tetragonal GaYN2 (P-4m2) was studied in PET-OMAD-S (machine-learned potential), where its shear modulus (VRH average) equals 30.54 GPa, its E_Hill equals 85.23 GPa, its C11 equals 240.2 GPa, its C12 equals 70.98 GPa, its C13 equals 106.5 GPa and its C33 equals 177.5 GPa. Within GGA-PBEsol, α-germanium(II) telluride (+0.8% biaxial strain in the (0001) plane) is found to have a shear modulus (VRH average) of 30.39 GPa, an E_Hill of 73.64 GPa, a C11 of 102.3 GPa, a C12 of 16.74 GPa and a C13 of 24.97 GPa. In the lab, unstrained GeTe (R3m) shows a shear modulus of 23.4 GPa (ultrasonic pulse-echo time of flight) and a Young's modulus of 50.9 GPa (resonant ultrasound spectroscopy at room temperature). Within PBE+D3(BJ), Janus SnSSe (+1% biaxial strain in the (0001) plane) is found to have a shear modulus (VRH average) of 20.97 GPa, an E_Hill of 52.24 GPa, a C11 of 106.7 GPa, a C12 of 28.71 GPa and a C13 of 16.74 GPa. Within BLYP, delafossite copper indium oxide is found to have a shear modulus (VRH average) of 33.80 GPa, an E_Hill of 91.64 GPa, a C11 of 149.7 GPa, a C12 of 62.19 GPa, a C13 of 76.20 GPa and a C33 of 259.3 GPa. Within PET-OMAD-S (machine-learned potential), cubic Sn2Ir (Fm-3m) is found to have a shear modulus (VRH average) of 34.76 GPa, an E_Hill of 95.08 GPa, a C11 of 173.7 GPa, a C12 of 92.58 GPa, a C44 of 31.35 GPa and an isotropic Poisson ratio (VRH) of 0.367. Within PET-OMAD-S (machine-learned potential), α-trilithium antimonide is found to have a shear modulus (VRH average) of 23.10 GPa, an E_Hill of 54.62 GPa, a C11 of 73.64 GPa, a C12 of 15.41 GPa, a C13 of 1.56 GPa and a C33 of 74.22 GPa. cubic elpasolite cesium sodium yttrium fluoride was studied in GGA-PBEsol, where its shear modulus (VRH average) equals 19.86 GPa, its E_Hill equals 50.45 GPa, its C11 equals 63.39 GPa, its C12 equals 23.22 GPa and its C44 equals 19.71 GPa. NaCl-type thallium monobromide was studied in PET-OMAD-S (machine-learned potential), where its shear modulus (VRH average) equals 6.70 GPa, its E_Hill equals 18.24 GPa, its C11 equals 49.32 GPa, its C12 equals 8.20 GPa, its C44 equals 2.41 GPa and its isotropic Poisson ratio (VRH) equals 0.361. As measured, TlBr (Pm-3m) has a shear modulus of 8.7 GPa, a Young's modulus of 24 GPa and a Poisson's ratio of 0.33. rhombohedral YKTe2 (R-3m) was studied in PET-OMAD-S (machine-learned potential), where its shear modulus (VRH average) equals 17.87 GPa, its E_Hill equals 44.48 GPa, its C11 equals 56.16 GPa, its C12 equals 15.05 GPa, its C13 equals 18.35 GPa and its C33 equals 45.97 GPa. rhombohedral Co2LiNaO4 (R-3m) (1 + 1 superlattice) was studied in PET-MAD-S 1.6 (machine-learned potential), where its shear modulus (VRH average) equals 92.37 GPa, its E_Hill equals 229.7 GPa, its C11 equals 340.5 GPa, its C12 equals 96.80 GPa, its C13 equals 64.87 GPa and its C33 equals 237.3 GPa. Within GGA-PBEsol, trigonal GaBPSb (P3m1) (-1.5% uniaxial strain along [0001]) is found to have a shear modulus (VRH average) of 65.79 GPa, an E_Hill of 161.1 GPa, a C11 of 195.8 GPa, a C12 of 51.50 GPa and a C13 of 32.52 GPa. Within PET-OMAD-S (machine-learned potential), cubic VNb (Pm-3m) is found to have a shear modulus (VRH average) of 13.87 GPa, an E_Hill of 40.38 GPa, a highest Gamma-point phonon wavenumber of the calculated cell of 250.2 cm^-1, an alloy formation energy referenced to the Im-3m phases of vanadium and niobium of 44.02 meV per atom and an isotropic Poisson ratio (VRH) of 0.456. When VNb (alloy, Im-3m) is measured, the shear modulus is 39.7 GPa (Hill average of constants from in-situ neutron diffraction), the Young's modulus is 109.7 GPa (Hill average of constants from in-situ neutron diffraction) and the Poisson's ratio is 0.381 (Hill average of constants from in-situ neutron diffraction). ZrS (P4/nmm) was studied in CHGNet 0.3.0 (machine-learned potential), where its shear modulus (VRH average) equals 21.81 GPa, its E_Hill equals 58.44 GPa, its C11 equals 107.1 GPa, its C12 equals 74.56 GPa, its C13 equals 37.12 GPa and its C33 equals 68.68 GPa. Within GGA-PBEsol, BaCa3S4 (Pm-3m) is found to have a shear modulus (VRH average) of 34.89 GPa, an E_Hill of 86.66 GPa, a highest Gamma-point phonon wavenumber of the calculated cell of 280.6 cm^-1, an alloy formation enthalpy from the Fm-3m parent compounds CaS and BaS of 104.2 meV per atom, an isotropic Poisson ratio (VRH) of 0.242 and a longitudinal sound velocity v_l (polycrystalline) of 5.685 km s⁻¹. Within SevenNet-l3i5 (machine-learned potential), tetragonal MoTiNb (I4mm) (remark: doubtful: the cell is unstable against strain in DFT) is found to have a shear modulus (VRH average) of 24.65 GPa, an E_Hill of 70.49 GPa, a C11 of 220.5 GPa, a C12 of 142.5 GPa, a C13 of 145.4 GPa and a C33 of 200.7 GPa. ilmenite-type zinc metatitanate was studied in PET-OMAD-S (machine-learned potential), where its shear modulus (VRH average) equals 53.96 GPa, its E_Hill equals 147.4 GPa, its C11 equals 323.7 GPa, its C12 equals 169.7 GPa, its C13 equals 114.5 GPa and its C33 equals 242.8 GPa. Within PET-OMAD-S (machine-learned potential), tetragonal ordered Cd0.5Hg0.5S (P-4m2) is found to have a shear modulus (VRH average) of 15.75 GPa, an E_Hill of 43.41 GPa, a highest Gamma-point phonon wavenumber of the calculated cell of 277.2 cm^-1, an alloy formation enthalpy from the F-43m parent compounds HgS and CdS of 2.921 meV per atom, an isotropic Poisson ratio (VRH) of 0.378 and a longitudinal sound velocity v_l (polycrystalline) of 3.581 km s⁻¹. Within PET-OMAD-S (machine-learned potential), cubic Ge5C3 (P-43m) is found to have a shear modulus (VRH average) of 87.67 GPa, an E_Hill of 215.4 GPa, a highest Gamma-point phonon wavenumber of the calculated cell of 624.4 cm^-1, an alloy formation energy referenced to the Fd-3m phases of germanium and carbon of 564.8 meV per atom, an isotropic Poisson ratio (VRH) of 0.228 and an estimated Vickers hardness (empirical correlation) of 13.24 GPa. 3C-SiC (F-43m) (at 2 GPa) was studied in GGA-PBE, where its shear modulus (VRH average) equals 188.9 GPa, its E_Hill equals 440.7 GPa, its C11 equals 391.6 GPa, its C12 equals 134.6 GPa and its C44 equals 244.5 GPa. Measurements on SiC (F-43m) at ambient pressure find a C44 of 236 GPa. Measurements on SiC (cubic, F-43m) at ambient pressure find a C11 of 390 GPa. Measurements on SiC (β, F-43m) at ambient pressure find a Young's modulus of 400 GPa (ceramic) and a C12 of 142 GPa (single crystal, 298 K). Measurements on SiC (β, ZnS type, F-43m) at ambient pressure find a shear modulus of 168 GPa. Within GGA-PBEsol, 2H-silver indium oxide (P63/mmc) is found to have a shear modulus (VRH average) of 31.74 GPa, an E_Hill of 87.72 GPa, a C11 of 170.8 GPa, a C12 of 72.53 GPa and a C13 of 90.33 GPa. tetragonal ordered Mg0.5Hg0.5S (P-4m2) was studied in PET-OMat-S (machine-learned potential), where its shear modulus (VRH average) equals 17.53 GPa, its E_Hill equals 47.31 GPa, its C11 equals 82.51 GPa, its C12 equals 31.10 GPa, its C13 equals 45.55 GPa and its C33 equals 61.72 GPa. Within GGA-PBEsol, marcasite-type RuTe2 (Pnnm) is found to have a shear modulus (VRH average) of 73.15 GPa, an E_Hill of 183.3 GPa, an isotropic Poisson ratio (VRH) of 0.253, a longitudinal sound velocity v_l (polycrystalline) of 5.054 km s⁻¹ and a speed of sound (shear waves, polycrystal) of 2.905 km s⁻¹. fluorite-type Ga2Au was studied in PET-OMAD-S (machine-learned potential), where its shear modulus (VRH average) equals 11.70 GPa, its E_Hill equals 33.54 GPa, its C11 equals 92.98 GPa, its C12 equals 80.07 GPa, its C44 equals 17.41 GPa and its isotropic Poisson ratio (VRH) equals 0.434. tetragonal Al2CuIr (P4/mmm) was studied in PET-OMat-S (machine-learned potential), where its shear modulus (VRH average) equals 36.42 GPa, its E_Hill equals 101.9 GPa, its C11 equals 275.1 GPa, its C12 equals 75.35 GPa, its C13 equals 149.6 GPa and its C33 equals 222.7 GPa.